formula, space group, case, method, remark, result, measured
Nb1 Ti1 V1 W1, "F-43m, cubic", -, MACE-MPA-0 (machine-learned potential), without LO-TO splitting, highest Γ-point phonon frequency 250 cm^-1, -
antifluorite dimagnesium silicide, -, uniaxial strain ε = -1% along [111], PET-OMat-S (machine-learned potential), -, average volume per atom 21.4 Å^3/atom, unstrained Mg2Si (Fm-3m): volume 21.22 Å³/atom (diffraction)
Ag2 Ge1 Mg1 Se4, "I-42m, tetragonal", -, HSE06 hybrid DFT, -, calculated lowest direct band-gap energy E_dir 1.190 eV, -
Au1 Ga1 P1 Pd4, "P4/mmm, tetragonal", -, PET-OMat-S (machine-learned potential), -, lowest Γ-point phonon frequency excluding acoustic modes (imaginary reported as negative) 68.59 cm^-1, -
K1 Na1 P1 Rb1, "P6_3mc, hexagonal", -, DFT (PBEsol), -, average volume per atom 31.4 Å^3/atom, -
C1 Ge3 Si2 Sn1 Ta1, "Cm, monoclinic", -, DFT (PBEsol), -, D(E) averaged from about 0.2 eV below to about 0.2 eV above EF 0.322 states/eV per atom; Hill shear modulus 25.84 GPa; Young's modulus (Voigt–Reuss–Hill average) 69.95 GPa; Poisson's ratio from the Hill-averaged bulk and shear moduli 0.354; polycrystalline longitudinal sound velocity 4.399 km s⁻¹; polycrystalline shear wave velocity 2.093 km s⁻¹, -
Ag2 Ga1 Sn1 Sr1, "Imm2, orthorhombic", -, HSE06 hybrid DFT, -, calculated bandgap 0.00 eV, -
NaHSe, I4mm, -, rev-vdW-DF2, -, average volume per atom 22.1 Å^3/atom, -